With HSE06+D3, we obtain for C₄O₂S₄ [P2₁/c, no. 14] a volume per atom of 18.0 Å³ per atom. Experiment gives C4O2S4 (P21/c) a volume of 17.27 Å³/atom (293 K, diffraction).
Calculations on K₂PdS₂ [Cmc2₁, no. 36] with vdW-DF-C09 yield a volume per atom of 24.0 Å³ per atom.
With DFT-HSE06, we obtain for MgAg₂SiSSe₃ [Cm, no. 8] a volume per atom of 24.4 Å³ per atom.
With DFT-r2SCAN, we obtain for Sn₃P₄ [P4̄3m, no. 215] (+0.8% (111) biaxial strain) a volume per atom of 25.6 Å³ per atom.